Simulation summary

Crystal  Space group  Case  Functional  Remark  Result  experimental value
TaHfVSe₆  No. 156  -  PBE+D3(BJ)  -  formation energy from the elements -0.90 eV atom⁻¹  -
VWO₄  No. 65  AFM, alternating (110) planes  r2SCAN  -  net spin moment 0.00 Bohr magnetons per atom  -
AlN  F-43m  -  optB86b-vdW  -  arithmetic mean of the Voigt and Reuss shear moduli 121.6 GPa; Hill-averaged Young's modulus 303.0 GPa; elastic modulus C11 287.2 GPa; elastic modulus C12 154.6 GPa; elastic modulus C44 182.3 GPa  AlN (P63mc): shear modulus = 131 GPa (ceramic, average over several tests, plate impact tests); AlN (hexagonal, P63mc): Young's modulus = 308 GPa (ceramic)
Ru4Ge3Si  R3  -  PET-OMat-S (machine-learned potential)  without LO-TO splitting  highest-frequency Γ mode without LO–TO splitting 396 cm-1  -
LuAlO3  R3c  -  BLYP  -  computed minimum vertical band gap 5.440 eV  -
Fe  No. 225  -  PBEsol  doubtful  elastic modulus C44 277.3 GPa; νH 0.246; isotropic aggregate VP 7.867 km s⁻¹; transverse acoustic velocity vT in polycrystalline form 4.568 km s⁻¹; Debye temperature from elastic constants 703.5 K  Fe (Im-3m): longitudinal speed of sound = 5957 m/s (293 K), transverse speed of sound = 3.23 km/s (polycrystal, 293 K); Fe (phase not stated): Poisson's ratio = 0.284 (120 K), Debye temperature = 470 K (low-temperature limit, approximate)
OsPt2  Immm  -  PBE  -  volumetric mass density 21.30 g/cm³; ⟨dNN⟩ 2.726 Å; a-axis length 2.784 Å; b 3.920 Å; c 8.289 Å; Os-site bond length averaged over the 12 nearest neighbours 2.769 Å  -
PdAuMn₂  No. 47  -  PBEsol  doubtful: it includes the strain energy of another functional's geometry  formation energy from the elements -0.25 eV atom⁻¹  -
ordered NiGe₀.₅Si₀.₅  No. 31  under uniaxial strain of +2% in the [100] direction, other dimensions fixed  PBE  -  ⟨dNN⟩ 2.332 Å; shortest Ge nearest-neighbour distance 2.376 Å; maximum first-shell Ge–neighbour separation r_max 2.810 Å  -
Cd₂Ba₃As₄  No. 12  -  PBE  -  a-axis length 17.26 Å; b 4.646 Å; c 7.403 Å; volumetric mass density 5.655 g/cm³; ⟨dNN⟩ 2.921 Å; lattice parameter β (conventional cell) 112.1 °  a = 17.089, b = 4.608, c = 7.304 Å (single crystal, 296 K, single-crystal X-ray diffraction, on the paper's own axes)
rock-salt RbBr  Fm-3m  +2% biaxial strain in the (001) plane  PBEsol  without LO-TO splitting  highest-frequency Γ mode without LO–TO splitting 91 cm-1  RbBr (Fm-3m): highest zone-centre phonon = 88 cm⁻¹ (film, far-infrared transmission)
α-Al₂O₃  No. 167  -  HSE06  -  computed minimum vertical band gap 7.694 eV  band gap = 8.8 eV (α, 300 K)
MoSeTe  No. 160  -  PBE+D3(BJ)  -  hole effective mass (harmonic mean over directions) 1.062 m_e; arithmetic mean of the Voigt and Reuss shear moduli 39.37 GPa; Hill-averaged Young's modulus 94.61 GPa; elastic modulus C11 159.2 GPa; elastic modulus C12 36.08 GPa  -
PdAuSn4Sb4  C222  +2.4% uniaxial strain along [010], other dimensions held  MACE-MPA-0 (machine-learned potential)  -  strain energy 3.282 meV/atom; axial stress under uniaxial loading (tensile positive) 1.622 GPa  -
Zn₃TeO₆  No. 146  under biaxial strain of -3.6% in the (0001) plane  HSE06@PBE  -  computed minimum vertical band gap 3.190 eV  -
BiAgS₂  No. 166  uniaxial strain ε = +3.6% along [112̄0]  PBEsol  -  c 18.17 Å; volumetric mass density 7.390 g/cm³; ⟨dNN⟩ 2.696 Å; shortest Bi nearest-neighbour distance 2.823 Å; maximum first-shell Bi–neighbour separation r_max 2.844 Å; avg. transverse strain εT -1.357 %  unstrained BiAgS2 (room-temperature phase, hexagonal, P-3m1): density = 6.94 g/cm³ (298 K, X-ray); unstrained BiAgS2 (β, matildite, R-3m): a = 4.07, c = 19.06 Å